## Ba3Al2TiO8 [Cm]
MACE-MPA-0 (machine-learned potential) results
bulk modulus: 52 GPa

## ZrSe2 [P-3m1], -4.5% uniaxial strain along [11-20], other dimensions held
PBE+D3(BJ) results
calculated band gap: 0.0 eV
lab value: unstrained ZrSe2 (P-3m1): band gap 1.18 eV

## Ge3C [P3m1]
DFT (LDA) results
lowest optical phonon at the zone centre (negative if imaginary): 54.59 cm⁻¹

## LaSbIn2O6 [P-3m1], at 1.5 GPa
DFT-PBEsol results
volume: 15 Å³/atom

## luzonite-type In0.25Ga0.75As, +1.2% (001) biaxial strain
DFT-PBEsol results
energy relative to the unstrained cell: 1.979 meV/atom
mean in-plane stress, positive in tension: 1.082 GPa

## HfSnS4 [P2/m, No. 10], biaxially strained by +3% in the (100) plane, cell otherwise fixed
PBE+D3(BJ) results
mean distance to the nearest neighbour: 2.576 Å
shortest distance from S to its first shell of neighbours: 2.562 Å
longest distance from S to its first shell of neighbours: 2.656 Å

## hcp Rh [P63/mmc], at 6 GPa
GFN1-xTB (tight binding) results
lowest optical phonon at the zone centre (negative if imaginary): 99.55 cm⁻¹

## Ga2Al3BN6 [P3m1, No. 156]
PBE0@PBE results
calculated band gap: 4.8 eV